First-principles data

scheelite SrWO4 [I41/a] by DFT-r2SCAN => bulk modulus 74 GPa; vs observed: bulk modulus 63 GPa (scheelite, powder, ADXRD in diamond-anvil cell)
RbCO2N5 [Cc] by r2SCAN+rVV10 => formation energy -0.18 eV per atom
tetragonal Zn<sub>2</sub>GeSe<sub>4</sub> [I-42m, #121] by G0W0@r2SCAN (with r2SCAN's spin-orbit coupling added) => computed least direct gap by G0W0 with spin-orbit coupling 2.76 eV, computed excess of the least direct gap over the band gap by G0W0 with spin-orbit coupling 0.00 eV
tetragonal Sc<sub>4</sub>HfN<sub>5</sub> [I4/mmm, #139] by Eliashberg theory (on r2SCAN's linear response, with PBEsol's spin-orbit correction) => Sommerfeld coefficient γ in r2SCAN, with any correction for spin-orbit coupling 4.03 mJ/(mol K²), superconducting temperature by anisotropic Eliashberg theory in r2SCAN, with any correction for spin-orbit coupling 1.2 K, electron-phonon coupling λ 0.27, superconducting temperature by isotropic Eliashberg theory 0.0 K, product of λ and the phonons' mean square energy in r2SCAN, with any correction for spin-orbit coupling 723 meV², logarithmic mean energy of the phonons that couple in r2SCAN, with any correction for spin-orbit coupling 43.8 meV
orthorhombic CdSnAsP [I2<sub>1</sub>2<sub>1</sub>2<sub>1</sub>, #24] by DFT-HSE06 => computed least direct gap 0.68 eV, computed band gap with spin-orbit coupling 0.63 eV
tetragonal Fe<sub>4</sub>Al<sub>3</sub>Si [P4/mmm, #123] by DFT-r2SCAN => density 5.82 g/cm³, energy above competing phases 30 meV/atom, cohesive energy 4.49 eV/atom, states at Fermi level 0.38 per eV per atom
Heusler Rh2MnGe [Fm-3m] by r2SCAN, for the best-conducting or the mean polarisation (remark: above a zero of ε1 at 1.13 eV that is too damped to count) => energy of the lowest plasmon for the best-conducting or the mean polarisation 19.29 eV
tetragonal WSi<sub>2</sub> [I4/mmm, #139] by Ziman's formula (on r2SCAN's electron-phonon coupling, with PBEsol's spin-orbit correction) => rise of the phonon-limited resistivity with temperature at 300 K in r2SCAN, with any correction for spin-orbit coupling 0.420 % per K
tetragonal Sr<sub>3</sub>InSbO<sub>7</sub> [I4mm, #107] by DFT-HSE06 => magnetic moment 0.00 μB per atom
Ag2MgSiSeS3 [Cm] by DFT-r2SCAN => magnetic moment 0.00 μB per atom
orthorhombic Ba<sub>3</sub>GeO<sub>4</sub> [Pmn2<sub>1</sub>, #31] by r2SCAN with the gap of HSE06, with independent particles => film's extinction coefficient k at 633 nm 0.00, film's refractive index n at 633 nm 2.06
ordered inverse spinel MgIn<sub>2</sub>O<sub>4</sub> [P4<sub>1</sub>22, #91], temperature: 300 by Boltzmann equation in r2SCAN => mean lattice thermal conductivity at 300 K by the Boltzmann equation in r2SCAN 14.52 W/(m K), lattice thermal conductivity in its worst direction at 300 K by the Boltzmann equation in r2SCAN 14.13 W/(m K), ratio of the best direction's lattice thermal conductivity to the worst's at 300 K by the Boltzmann equation in r2SCAN 1.08, mean width of the phonons, as a share of their frequency, at 300 K by the Boltzmann equation in r2SCAN 1.23 %, share of the lattice thermal conductivity that is tunnelling between modes at 300 K by the Boltzmann equation in r2SCAN 2.33 %